First-principles data

formula; space group; system; functional; remark; theoretical band-gap energy [eV]; experiment
orthorhombic MoO(OH); Pmn2₁, orthorhombic; -; HSE; -; 2.3; -
SrOsO2N; P2/m; -; r²SCAN; -; 0.0; -
tetragonal CdIn₂Se₄; I4̄2m, tetragonal; -; HSEsol; -; 1.6; CdIn2Se4 (α, P-42m): band gap = 1.55 eV (indirect, photoconductivity)
orthorhombic AgBiSCl₂; Cmcm, orthorhombic; -; r2SCAN+rVV10; -; 1.3; -
orthorhombic Hf₂ICl₅; Amm2, orthorhombic; -; HSE; -; 0.7; -
orthorhombic NaCu₂NbS₄; Ama2, orthorhombic; -; HSE; -; 2.7; -
orthorhombic CsSm₂CuSe₄; Cmcm, orthorhombic; -; GGA-PBE; 4f levels left out; 0.9; -
orthorhombic RbAg₂BS₃; Pmmn, orthorhombic; -; an optimally tuned hybrid with spin-orbit coupling; -; 2.7; -
orthorhombic CNBr₃; Pnma, orthorhombic; -; HSE06+D3; -; 4.6; -
K4Nb4V2O17; Cm; -; r²SCAN; -; 2.3; -
orthorhombic Rb₂V₂HCl₅; Amm2, orthorhombic; -; r2SCAN+U+rVV10; -; 3.3; -
triclinic NiVO₃; P1̄, triclinic; -; r2SCAN+rVV10; -; 0.4; -
tetragonal KO₃; I4/mcm, tetragonal; -; GGA-PBEsol; -; 1.0; -
Ba4ZrSnO8; Cmmm; -; HSE; -; 5.0; -
orthorhombic BaHfF₆; Cmme, orthorhombic; -; HSE; -; 9.6; -
CoScN; P4/nmm; -; r²SCAN; -; 0.0; -
cubic LiBC; F4̄3m, cubic; -; HSE; -; 2.7; -
monoclinic AuAsSe; P2₁/c, monoclinic; -; r2SCAN+rVV10; -; 0.7; -
calcite (CaCO₃); -; -; an optimally tuned hybrid; -; 9.3; -
hexagonal YBiCl₆; P6̄, hexagonal; -; HSE; -; 4.3; -
SrYb2F6; P-6; -; HSE; -; 2.1; -
rhombohedral Sr₄N₂IBr; R3̄m, rhombohedral; -; HSE; -; 2.9; -
orthorhombic K₂PH₂; Imm2, orthorhombic; -; HSE; -; 1.9; -
monoclinic Ga₃AlO₆; Cm, monoclinic; -; r2SCANh; -; 4.5; Al0.5Ga1.5O3 (alloy, monoclinic beta, C2/m): band gap = 5.15 eV (film, XPS energy loss onset)
berndtite (SnS₂); P3̄m1, trigonal; -; HSE; -; 2.4; band gap = 2.1 eV (n-type)
MnAlSb2O6; P-1; -; r2SCAN+rVV10; -; 0.9; -
tetragonal RaPbF₄; P4/nmm, tetragonal; -; HSE; -; 5.3; -
cubic YRh₃Se; Pm3̄m, cubic; no spin; r²SCAN; -; 0.0; -
tetragonal Ag₂BeCl₄; I4̄2m, tetragonal; -; HSE; -; 4.3; -
rhombohedral YMgAsSe; R3m, rhombohedral; -; HSE; -; 1.3; -
Sr2MgWO6; I4/m; -; r²SCAN; -; 3.5; optical gap = 3.6 eV (onset of absorption, approximate)
monoclinic Sb₂TeSe₂; P2₁/m, monoclinic; -; HSE; -; 0.6; -